Calculated properties

Ge3Si13 [Cm, monoclinic]
functional: GGA-PBEsol
calculated width of the largest electronic gap close to E_F: 0.406 eV
calculated energy separation between the highest filled and lowest empty states: 0.406 eV

Al3Ga2Sb5 [Cm, monoclinic], Ge substituting for Sb (GeSb) (site 1 of 5), substitution level 1/15
functional: LDA
calculated width of the largest electronic gap close to E_F: 0.500 eV
calculated energy separation between the highest filled and lowest empty states: 0.000 eV

AlGaO3 [R-3, rhombohedral], neutral interstitial Al (Al_i), 40 atoms per supercell
functional: PBE0@PBE
calculated width of the largest electronic gap close to E_F: 3.232 eV
calculated energy separation between the highest filled and lowest empty states: 1.421 eV
cell spin magnetic moment: 1 Bohr magnetons
highest spin magnetic moment among all atomic sites: 0.185 Bohr magnetons
observed: AlGaO3 (alloy, R-3c): band gap 6.45 eV (film, XPS energy-loss onset)

ZnHg2Te3 [C2, monoclinic], neutral antisite Zn on the Hg sublattice (ZnHg), 24 atoms per supercell
functional: HSE06@PBE
calculated width of the largest electronic gap close to E_F: 0.860 eV
calculated energy separation between the highest filled and lowest empty states: 0.860 eV